First-principles data

Crystal; Space group; Case; Theory; Remark; Result; experiment
B1 magnesium monoxide; -; (111)-plane biaxial strain: -0.8%; HSE06@PBE; -; calculated smallest direct gap 6.352 eV; unstrained MgO (magnesia, Fm-3m): band gap = 7.8 eV
WMoSi4; P2; -; SevenNet-0 (machine-learned potential); without LO-TO splitting; top optical phonon 341 cm⁻¹; -
LaYV2O6; P4/mmm; -; DFT-PBEsol; -; calculated band gap 0.00 eV; -
wolfram; Im-3m; (001)-plane biaxial strain: -1.5%; rVV10; -; volume 16.1 Å³ per atom; unstrained W (Im-3m): volume = 15.85 Å³/atom (diffraction)
Zr3N; P6_322; -; DFT (LDA); -; energy of formation -1.25 eV per atom; -
Ta4CN; P312; -; PW91; doubtful: it includes the strain energy of another functional's geometry; energy of formation -0.86 eV per atom; -
LaNbSe4; P-4m2; at 3 GPa; DFT-PBEsol; -; density of states within about 0.2 eV of the Fermi level 0.333 states/eV per atom; -
GaBNAs; P-6m2; -; PBE+D3(BJ); -; hole mass (harmonic mean over directions) 0.174 m_e; -
Zr4Nb2C3N3; P3m1; -; PET-OMat-S (machine-learned potential); without LO-TO splitting; top optical phonon 611 cm⁻¹; -
Sn4S7Se; Cm; -3% biaxial strain in the (100) plane; PBE+D3(BJ); -; volume 22.1 Å³ per atom; -
β-tin elemental silicon; -; -; vdW-DF-cx; -; lowest optical phonon at the zone centre (negative if imaginary) 136.7 cm⁻¹; -
NaLiBa2Sb2; P-62m; -; DFT-PBE; -; volume 34.4 Å³ per atom; -
TaS2; -; sheet, +1.6% biaxial strain in its plane; CHGNet 0.3.0 (machine-learned potential); -; "energy relative to the unstrained cell 4.326 meV/atom; mean in-plane stress, positive in tension 1.292 N/m"; -
In3GaSbAs3; Pm; (001)-plane biaxial strain: -0.75%; DFT-PBE; -; "longest distance from As to its first shell of neighbours 2.751 Å; strain normal to the (001) plane 0.519 %"; -
TiGeSi2N4O2; P1; -; DFT-PBE; -; longest distance from Ge to its first shell of neighbours 1.857 Å; -
TiOsAs; P31m; constrained to the TiOsP lattice; DFT-PBEsol; -; "mean distance to the nearest neighbour 2.452 Å; mean distance from the As site to its 9 nearest neighbours 2.516 Å"; -
SiSn; Pmma; -; optB86b-vdW; without LO-TO splitting; top optical phonon 392 cm⁻¹; -
Pb2Cd2SnSe5; R3m; -; HSEsol; -; calculated smallest direct gap 0.706 eV; -
Li6PBi; P-6m2; +1.5% biaxial strain in the (0001) plane; PBE+D3(BJ); -; "energy relative to the unstrained cell 2.453 meV/atom; mean in-plane stress, positive in tension 1.529 GPa"; -
KYS2; R-3m; +1.5% axial strain in the [11-20] direction; LAK; doubtful; mean electron mass 0.59 electron masses; -
orthorhombic germanium(II) selenide; -; -; DFT (LDA); -; volume 21.6 Å³ per atom; volume = 22.57 Å³/atom (diffraction)
MgCd3F8; Immm; -; DFT-HSE06; -; calculated band gap 5.45 eV; -
beta-trisilicon tetranitride; P6_3/m; +1.6% uniaxial deformation along [0001], cell otherwise fixed; DFT-PBE; -; "mean distance to the nearest neighbour 1.748 Å; shortest distance from N to its first shell of neighbours 1.746 Å; longest distance from N to its first shell of neighbours 1.763 Å"; -
ScSb3Se2Te4; -; sheet, +2.4% uniaxial strain in its plane, at right angles to a shortest lattice vector; DFT-PBE; -; "lattice constant a 4.147 Å; lattice constant b 7.530 Å; mean distance to the nearest neighbour 2.839 Å; height between the outermost atoms 7.002 Å; shortest distance from Te to its first shell of neighbours 2.863 Å; longest distance from Te to its first shell of neighbours 3.196 Å"; -
MgSnSeTe; P-6m2; -; rev-vdW-DF2; -; volume 35.7 Å³ per atom; -
Na5LiS6; Amm2; external pressure of 2 GPa; HSE06@PBE; -; calculated band gap 1.72 eV; -
Al6P5As; P3m1; external pressure of 3 GPa; HSE06@PBE; -; calculated smallest direct gap 2.987 eV; -
copper monoxide; P6_3mc; external pressure of 2.5 GPa; AM05; -; volume 10.9 Å³ per atom; CuO (C2/c) at ambient pressure: volume = 10.13 Å³/atom (diffraction)
Ni3Fe; I4/mmm; +1.5% axial strain in the [110] direction; DFT-PBE; -; mean transverse strain -0.417 %; -
HfCo3C2; P6/mmm; constrained to the HfCo3B2 lattice; DFT-PBE; -; net moment 0.00 μB per atom; -
2H-CuScO2; P63/mmc; -; GW (G₀W₀@PBEsol); -; calculated band gap 3.48 eV; CuScO2 (phase not stated): band gap = 3.5 eV
Sr2PbSnO6; I4/m; -; DFT-PBEsol; -; energy of formation -2.05 eV per atom; -